HSE06 predicts that cubic In$_{8}$AsP$_{7}$ (F-43m, No. 216) has a calculated band gap of 1.27 eV. HSE06 gives cubic TiOS (P2$_{1}$3, No. 198) a calculated band gap of 2.40 eV. Experiment gives CuGaS1.5Se0.5 (alloy, I-42d) a band gap of 2.29 eV (experimental value quoted from Samanta). r2SCAN predicts that Cu2Ga2SeS3 (C2) has a calculated band gap of 1.07 eV. HSE06 gives orthorhombic tetrafluorophosphorane (PHF$_{4}$) (Cmcm, No. 63) a calculated band gap of 9.97 eV. HSE06 gives rhombohedral cesium trifluoride (CsF$_{3}$) (R-3m, No. 166) a calculated band gap of 4.06 eV. In the lab, BeGeN2 (Pmc21) shows a band gap of 4.9 eV (powder, diffuse reflectance). r2SCAN+rVV10 predicts that orthorhombic BeGeN$_{2}$ (Pna2$_{1}$, No. 33) has a calculated band gap of 4.13 eV. rev-vdW-DF2 predicts that Sn(NH3)ICl (P1) has a calculated band gap of 2.69 eV. r2SCAN gives Mg4Ta2WO12 (R-3) a calculated band gap of 3.47 eV. r2SCAN predicts that trigonal CeLaSrN$_{3}$ (P3m1, No. 156) has a calculated band gap of 1.27 eV. HSE06 predicts that tetragonal MoTbN$_{3}$ (I4$_{1}$, No. 80) (remark: 4f levels left out) has a calculated band gap of 1.70 eV. HSE06+D3 predicts that rhombohedral HfSi$_{2}$N$_{4}$ (R-3m, No. 166) has a calculated band gap of 2.80 eV. HSE06 gives trigonal NbTaCd$_{2}$O$_{6}$ (P3, No. 143) a calculated band gap of 2.95 eV. HSE06 predicts that monoclinic calcium peroxide (CaO$_{2}$) (C2/c, No. 15) has a calculated band gap of 5.17 eV. Experimentally, BiNbO4 (phase not stated) has a band gap of 2.6 eV. r2SCAN+rVV10 predicts that monoclinic bismuth niobate (BiNbO$_{4}$) (C2/c, No. 15) has a calculated band gap of 2.87 eV. r2SCAN predicts that triclinic MnSi$_{3}$P$_{5}$ (P1, No. 1) has a calculated band gap of 0.89 eV. r2SCAN predicts that orthorhombic WMg$_{2}$O$_{5}$ (Cmcm, No. 63) has a calculated band gap of 2.85 eV. r2SCANh gives monoclinic Li$_{2}$Ge$_{2}$Te$_{3}$ (Cm, No. 8) a calculated band gap of 1.57 eV. PBEsol predicts that trigonal SnBe$_{7}$Te$_{8}$ (P3m1, No. 156) has a calculated band gap of 0.50 eV. r2SCAN gives tetragonal InNi$_{2}$Pa$_{2}$ (P4/mbm, No. 127) a calculated band gap of 0.00 eV. r2SCAN gives tetragonal Ra$_{2}$SiSb$_{4}$ (I-42d, No. 122) a calculated band gap of 0.48 eV. As measured, SmScO3 (Pnma) has an optical gap of 5.55 eV (from extrapolating the direct absorption edge, at an unstated temperature, by spectroscopic ellipsometry, on a film). DD-r2SCANH gives orthorhombic perovskite samarium scandate (remark: 4f levels left out) a calculated band gap of 7.13 eV. r2SCAN predicts that orthorhombic NbHoO$_{3}$ (Ima2, No. 46) (remark: 4f levels left out) has a calculated band gap of 1.64 eV. As measured, GaSe (layered) has a band gap of 2.05 eV (300 K, direct). evGW0 predicts that trigonal gallium selenide (GaSe) (P-3m1, No. 164) has a calculated band gap of 2.03 eV. r2SCAN gives orthorhombic In$_{2}$ZnAs$_{2}$Br$_{2}$ (Pmn2$_{1}$, No. 31) a calculated band gap of 0.91 eV.